Calculated properties

ScClBr2 [C2/m, no. 12]
functional: DFT (LDA)
volume per atom: 26.9 A^3/atom

Ca3BiBrCl2 [P4/mmm, no. 123]
functional: r2SCAN+D4
volume per atom: 31.3 A^3/atom

ZrSi2CGe2 [Imm2, no. 44]
functional: HISS
volume per atom: 18.6 A^3/atom

ordered Cd0.75Zn0.25Se [P-4m2, no. 115]
functional: Stillinger-Weber (force field)
volume per atom: 26.4 A^3/atom

YTaAs [I4/mmm, no. 139], under biaxial strain of +2.25% in the (001) plane
functional: hybrid DFT (HSE06)
volume per atom: 20.9 A^3/atom

AgHg2InTe3Se [Cm, no. 8]
functional: PET-MAD-S 1.6 (machine-learned potential)
volume per atom: 33.2 A^3/atom

LuCu2 [Fd-3m, no. 227]
functional: SevenNet-l3i5 (machine-learned potential)
volume per atom: 16.4 A^3/atom

Zr4Al3 [P6/mmm]
functional: DFT (r2SCAN)
volume per atom: 19.7 A^3/atom

NiCu7 [Fm-3m, no. 225]
functional: AM05
volume per atom: 11.2 A^3/atom

Ba4Sb2O [I4mm]
functional: DFT (PBEsol)
volume per atom: 35.1 A^3/atom
experimental value: Ba4Sb2O (I4/mmm): volume = 33.55 Å³/atom (diffraction)

cobalt phosphosulfide [Pmn21, no. 31]
functional: PET-OMat-S (machine-learned potential)
volume per atom: 13.6 A^3/atom

MnNi2Zn4 [R-3m]
functional: DFT (PBEsol)
volume per atom: 12.6 A^3/atom

Ru3Zn [I4/mmm, no. 139]
functional: HISS+SOC
volume per atom: 13.2 A^3/atom

KTlAg4Nb2S8 [Pm, no. 6]
functional: DFT (PBEsol)
volume per atom: 26.8 A^3/atom

TiNi2Al9 [P-1, no. 2]
functional: DFT (r2SCAN)
volume per atom: 14.5 A^3/atom

ScCu4Sn [F-43m]
functional: PET-MAD-S 1.6 (machine-learned potential)
volume per atom: 14.5 A^3/atom

LaPd2Sn [R-3m, no. 166]
functional: SCAN+rVV10
volume per atom: 22.1 A^3/atom

MgCuZnCdSe4 [I-4], at 4 GPa
functional: r2SCAN+D4
volume per atom: 22.8 A^3/atom

Ba2Sn3O8 [C2/m], +0.75% biaxial strain in the (001) plane
functional: hybrid DFT (HSE06)
volume per atom: 16.2 A^3/atom

PtAu [P63/mmc, no. 194]
functional: hybrid DFT (HSE06)
volume per atom: 16.3 A^3/atom

BaSrTiS4 [P21/m, no. 11]
functional: hybrid DFT (HSE06)
volume per atom: 27.4 A^3/atom

KInGe [P-6m2, no. 187]
functional: r2SCAN+rVV10
volume per atom: 31.9 A^3/atom

YAu2Mg2 [I4/mmm, no. 139]
functional: DFT (LDA)
volume per atom: 20.2 A^3/atom

Sr3ZnO [Pm-3m]
functional: rMS-RPBEl
volume per atom: 28.9 A^3/atom

Sr2MgLi [P4mm]
functional: hybrid DFT (HSE06)
volume per atom: 37.6 A^3/atom

LiAuH2 [R-3m], -1% uniaxial strain along [11-20]
functional: DFT (PBEsol)
volume per atom: 10.0 A^3/atom

SrZnSi [P63/mmc, no. 194]
functional: DFT (r2SCAN)
volume per atom: 23.8 A^3/atom

ordered HfTe0.5Se2.5 [Pm, no. 6]
functional: r2SCAN+D3(BJ)
volume per atom: 24.7 A^3/atom

In2Ga2S3Se [R3m], +2% biaxial strain in the (0001) plane
functional: r2SCAN+D3(BJ)
volume per atom: 25.4 A^3/atom

Ti2BTe [R-3m, no. 166]
functional: PET-OMat-S (machine-learned potential)
volume per atom: 16.4 A^3/atom

barium orthovanadate [R-3m, no. 166], +0.75% [1-100] uniaxial strain
functional: r2SCAN+D3(BJ)-ATM+SOC
volume per atom: 15.8 A^3/atom
experimental value: unstrained Ba3V2O8 (R-3m): volume = 15.88 Å³/atom (diffraction)

Be2Ge2P3Sb [C2, no. 5]
functional: MACE-MPA-0 (machine-learned potential)
volume per atom: 19.5 A^3/atom